{"compound": "TiSnS3Se", "system": "sheet, +3% biaxial strain in its plane", "method": "r2SCAN+rVV10", "DOS near E_F (about ±0.2 eV) [states/eV per atom]": 0.143}
{"compound": "demicheleite-(Cl) (BiSCl)", "space_group": "Pnma, #62", "system": "ε_biax = -1% in the (001) plane", "method": "SevenNet-0+D3(BJ) (machine-learned potential)", "mean atomic volume [Å^3/atom]": 25.1, "expt.": "unstrained BiSCl (Pnma): volume = 25.33 Å³/atom (diffraction)"}
{"compound": "tetragonal Ba2Mn2OSe2F2", "space_group": "I4/mmm, #139", "system": "FM", "method": "DFT (PBEsol)", "mean atomic volume [Å^3/atom]": 19.2}
{"compound": "CdCoO3", "space_group": "P4/mmm", "system": "started as P4/mmm", "method": "DFT (PBEsol)", "crystallographic density D_x [g/cc]": 7.114, "mean nearest-neighbor separation [Å]": 1.985, "minimum distance from Co to any other atom [Å]": 1.802}
{"compound": "CaZn3S4", "space_group": "Amm2", "method": "HSE06@PBE", "computed E_gap [eV]": 3.03}
{"compound": "rhombohedral Mg2GeZnO4", "space_group": "R3m, #160", "method": "DFT (PBE)", "length of lattice vector a [Å]": 3.092, "unit cell dimension c [Å]": 31.07, "crystallographic density D_x [g/cc]": 4.852, "mean nearest-neighbor separation [Å]": 2.172}
{"compound": "L12 Ni3Fe", "space_group": "Pm-3m", "system": "-1% biaxial strain in the (001) plane", "method": "DFT (PBE)", "crystallographic density D_x [g/cc]": 8.739, "mean nearest-neighbor separation [Å]": 2.481, "d_min(Ni–first shell) [Å]": 2.481, "longest Ni–neighbour distance in the first coordination sphere [Å]": 2.506, "strain perpendicular to the (001) plane [%]": 1.065}
{"compound": "trigonal Cu2SSe", "space_group": "P3m1, #156", "system": "-0.75% uniaxial deformation along [0001]", "method": "PBEsol+SOC", "DOS near E_F (about ±0.4 eV) [states/eV per atom]": 0.353}
{"compound": "tetragonal PbZrO2Se", "space_group": "P4/mmm, #123", "system": "under 3 GPa", "method": "DFT (PBE)", "computed direct band gap [eV]": 1.123}
{"compound": "monoclinic Ge2SiN4", "space_group": "Cc, #9", "system": "ε_biax = +3% in the (100) plane", "method": "DFT (PBEsol)", "remark": "doubtful", "hole effective mass (harmonic mean over directions) [m_0]": 1.335, "elastic strain energy [meV per atom]": 23.89}
{"compound": "rhombohedral MgZnO2", "space_group": "R3m, #160", "system": "ε_biax = -3% in the (0001) plane", "method": "DFT (PBE)", "minimum optical phonon frequency ω_min at the Γ point (imaginary modes negative) [cm^-1]": 107.4, "ε_∞ (isotropic average)": 3.766, "directionally averaged long-wavelength refractive index": 1.941}
{"compound": "tetragonal Ba2ZrTiO6", "space_group": "P4/mmm, #123", "system": "+1.5% shear, axes [001] and [100]", "method": "rigid-ion Morse (force field)", "elastic strain energy [meV per atom]": 0.978, "τ [GPa]": 1.518}
{"compound": "rhombohedral Bi5Sb3", "space_group": "R3m, #160", "system": "-0.8% uniaxial deformation along [11-20]", "method": "PET-OMAD-S (machine-learned potential)", "mean atomic volume [Å^3/atom]": 32.7}
{"compound": "2H-WS2", "space_group": "P6_3/mmc, #194", "method": "r2SCAN+rVV10", "computed E_gap [eV]": 1.13, "expt.": "band gap = 1.35 eV (indirect, bulk)"}
{"compound": "orthorhombic Ga2NCl", "space_group": "Pmn2_1, #31", "method": "DFT-LDA", "formation energy [eV atom⁻¹]": -0.72}
{"compound": "hexagonal MgBi", "space_group": "P-6m2, #187", "system": "ε_biax = -2% in the (0001) plane", "method": "DFT (PBEsol)", "length of lattice vector a [Å]": 3.574, "unit cell dimension c [Å]": 4.736, "crystallographic density D_x [g/cc]": 7.394, "mean nearest-neighbor separation [Å]": 3.141, "d_min(Bi–first shell) [Å]": 3.141, "longest Bi–neighbour distance in the first coordination sphere [Å]": 3.141}
{"compound": "PbSn4Se5", "space_group": "I4/mmm", "method": "DFT (PBE)", "remark": "without LO-TO splitting", "highest optical phonon frequency at Γ [cm^-1]": 139}
{"compound": "tetragonal In2AlNSb2", "space_group": "I-4m2, #119", "method": "PET-OMAD-S (machine-learned potential)", "compression modulus [GPa]": 64}
{"compound": "HfZrTi2N4", "space_group": "Pmmm", "method": "SevenNet-l3i5 (machine-learned potential)", "remark": "without LO-TO splitting", "highest optical phonon frequency at Γ [cm^-1]": 573}
{"compound": "trigonal Pt2Al3", "space_group": "P-3m1, #164", "system": "under 12 GPa", "method": "DFT (PBEsol)", "DOS near E_F (about ±0.2 eV) [states/eV per atom]": 0.168}
{"compound": "rhombohedral ZrYAg6", "space_group": "R-3m, #166", "method": "DFT (PBEsol)", "mean atomic volume [Å^3/atom]": 18.6}
{"compound": "monoclinic ZrCl4", "space_group": "C2/c, #15", "method": "PBE+D3(BJ)", "minimum optical phonon frequency ω_min at the Γ point (imaginary modes negative) [cm^-1]": 50.54, "ε_∞ (isotropic average)": 3.377, "directionally averaged long-wavelength refractive index": 1.838}
{"compound": "Sb2OTe2", "system": "sheet, -0.75% in-plane biaxial strain", "method": "PBE+D3(BJ)", "ionization energy [eV]": 4.60}
{"compound": "triclinic Ge6STe5", "space_group": "P1, #1", "method": "HSE06@PBE", "computed E_gap [eV]": 0.79}
{"compound": "trigonal Ga2AlSbN2As2", "space_group": "P3m1, #156", "method": "DFT (PBE)", "crystallographic density D_x [g/cc]": 5.427, "mean nearest-neighbor separation [Å]": 2.112, "length of lattice vector a [Å]": 3.333, "unit cell dimension c [Å]": 14.82, "Sb-site bond distance averaged over the first neighbor shell [Å]": 2.277}
{"compound": "Nb3RuCN2", "space_group": "I4mm", "method": "DFT (PBE)", "DOS near E_F (about ±0.2 eV) [states/eV per atom]": 0.597}
{"compound": "tetragonal YVO2Se2", "space_group": "P-4m2, #115", "system": "under 3 GPa", "method": "DFT (PBE)", "mean atomic volume [Å^3/atom]": 18.9}
{"compound": "NiTa2O6", "space_group": "P-1", "system": "+2% biaxial strain in the (001) plane", "method": "r2SCAN meta-GGA", "computed E_gap [eV]": 2.34}
{"compound": "Hf2Pb3C3Sn2", "space_group": "R3m", "system": "at 2 GPa", "method": "DFT-LDA", "DOS near E_F (about ±0.2 eV) [states/eV per atom]": 0.511}
{"compound": "PbZrO3", "space_group": "Amm2", "system": "-3% biaxial strain in the (001) plane", "method": "DFT (PBE)", "length of lattice vector a [Å]": 4.040, "lattice parameter b [Å]": 5.748, "unit cell dimension c [Å]": 6.260, "crystallographic density D_x [g/cc]": 7.912, "mean nearest-neighbor separation [Å]": 2.095, "d_min(Zr–first shell) [Å]": 2.010, "expt.": "PbZrO3 (Amm2): a = 4.134, b = 5.89, c = 5.897 Å (diffraction, on the paper's own axes); unstrained PbZrO3 (Pbam): density = 8.3 g/cm³"}
{"compound": "trigonal ZrTi2N3", "space_group": "P-3m1, #164", "method": "DFT (PBEsol)", "length of lattice vector a [Å]": 3.060, "unit cell dimension c [Å]": 7.492, "crystallographic density D_x [g/cc]": 6.259, "mean nearest-neighbor separation [Å]": 2.145, "d_min(Zr–first shell) [Å]": 2.240, "longest Zr–neighbour distance in the first coordination sphere [Å]": 2.240}
{"compound": "hexagonal Co3Pd", "space_group": "P-6m2, #187", "method": "PET-OMat-S (machine-learned potential)", "Hill shear modulus [GPa]": 81.91, "isotropic Young's modulus in the Voigt–Reuss–Hill (VRH) scheme [GPa]": 213.2, "elastic stiffness c11 [GPa]": 302.5, "elastic stiffness c12 [GPa]": 135.8, "elastic stiffness c13 [GPa]": 103.7, "elastic stiffness c33 [GPa]": 318.7}